| formula | symmetry | system | functional | remark | result | measured |
|---|---|---|---|---|---|---|
| TiVRe2 | Fm-3m | - | r²SCAN | - | volume 14.3 Å³ per atom | - |
| Ba<sub>2</sub>AgScO<sub>4</sub> | P4/mmm, #123 | - | r²SCAN | - | shear elastic modulus 36 GPa; tensile modulus 95 GPa | - |
| Li<sub>2</sub>PtF<sub>6</sub> | P4<sub>2</sub>/mnm, #136 | - | r2SCAN+rVV10 | - | shear elastic modulus 17 GPa; tensile modulus 47 GPa | - |
| Sc8RuV7O32 | C2 | - | r²SCAN | - | volume 10.4 Å³ per atom | - |
| CeHgV<sub>2</sub>O<sub>8</sub> | I-4m2, #119 | - | r²SCAN | - | shear elastic modulus 31 GPa; tensile modulus 85 GPa | - |
| SrAcIn<sub>2</sub> | Fm-3m, #225 | - | r²SCAN | - | formation energy per atom -0.55 eV atom⁻¹ | - |
| MgNi<sub>2</sub>O<sub>3</sub>(O<sub>2</sub>) | Cmcm, #63 | - | r²SCAN | the magnetic order is undecided | magnetic moment per atom 0.00 μB/atom | - |
| ZnSiAsP | Cc, #9 | - | r²SCAN | - | volume 20.1 Å³ per atom | - |
| LiCa<sub>8</sub>Mn<sub>15</sub>Sb<sub>16</sub> | Cm, #8 | - | r2SCAN+rVV10 | - | calculated density 4.96 g/cm^3; formation energy with respect to competing phases 4 meV per atom; cohesive energy 3.54 eV atom⁻¹; Fermi-level density of states 0.13 per eV per atom | - |
| VCr11Si24 | F222 | - | r2SCANh | - | calculated density 5.19 g/cm^3; formation energy with respect to competing phases 36 meV per atom | - |
| Ca<sub>5</sub>Pt<sub>3</sub>(101) surface | I4/mcm, #140 | - | r2SCAN+rVV10 | - | work function Φ 2.92 eV | - |
| U<sub>2</sub>IrC<sub>2</sub> | I4/mmm, #139 | - | r²SCAN | - | largest local moment 1.15 μ_B; saturation magnetization 0.40 T; absolute spin polarisation at the Fermi level 64 %; energy advantage of parallel spin alignment over the best alternative arrangement 25 meV per magnetic atom | - |
| BaCoSi<sub>2</sub> | Pmmn, #59 | - | r²SCAN | - | formation energy per atom -0.46 eV atom⁻¹ | - |
| CaZn<sub>2</sub>F<sub>6</sub> | Pnma, #62 | - | r²SCAN | - | calculated density 4.28 g/cm^3; formation energy with respect to competing phases 8 meV per atom; cohesive energy 4.28 eV atom⁻¹ | - |
| Hf<sub>3</sub>GaC<sub>2</sub> | P6<sub>3</sub>/mmc, #194 | isolated Tc impurity | r²SCAN | - | ΔH<sub>sol</sub>(Tc) 0.61 eV; solution energy of Tc referenced to its chemical potential at saturation 1.02 eV; relaxation volume of the Tc solute -8.2 Å^3 | - |
| Sc<sub>2</sub>Zn<sub>3</sub>Ga<sub>3</sub> | Pmmm, #47 | - | r²SCAN | - | shear elastic modulus 62 GPa; tensile modulus 150 GPa | - |
| ω-Zr | P6/mmm | no spin | r²SCAN | - | volume 23.1 Å³ per atom | Zr (Im-3m): volume 23.72 Å³/atom (diffraction) |
| BaZrN<sub>2</sub> | P4/nmm, #129 | - | HSE | - | hole Fermi surface complexity factor (HSE06) 1.6; HSE06 hole effective mass along the lightest direction 0.46 m_0; HSE06-calculated hole mass m<sub>h</sub> along the highest-mass direction 3.68 m_0; smallest HSE06-calculated vertical energy distance from the hole band to the next band near the VB edge 0.00 eV; assured HSE06 complexity factor for holes 1.6; assured hole density-of-states effective mass (HSE06) 0.88 m_0 | - |
| ScMn2B2 | I4/mmm | (112) surface | r²SCAN | - | work function Φ 4.55 eV | - |
| NaCu<sub>2</sub>Ga | R-3m, #166 | - | r²SCAN | - | calculated density 4.62 g/cm^3; cohesive energy 2.96 eV atom⁻¹; Fermi-level density of states 0.347 per eV per atom | - |
| Zr<sub>2</sub>TaTe<sub>6</sub> | C2/m, #12 | - | rev-vdW-DF2 | - | volume 28.7 Å³ per atom | - |
| MgGe(BO<sub>3</sub>)<sub>2</sub> | R-3, #148 | - | r²SCAN | - | calculated density 4.10 g/cm^3; formation energy with respect to competing phases -5 meV per atom; cohesive energy 5.95 eV atom⁻¹ | - |
| W<sub>2</sub>AlB<sub>2</sub> | Cmmm, #65 | - | r²SCAN | - | bulk modulus K 274 GPa | - |
| LaCu<sub>2</sub>Cd<sub>9</sub> | I4<sub>1</sub>/amd, #141 | - | r²SCAN | - | calculated density 8.60 g/cm^3; formation energy with respect to competing phases 22 meV per atom; cohesive energy 1.95 eV atom⁻¹; Fermi-level density of states 0.27 per eV per atom | - |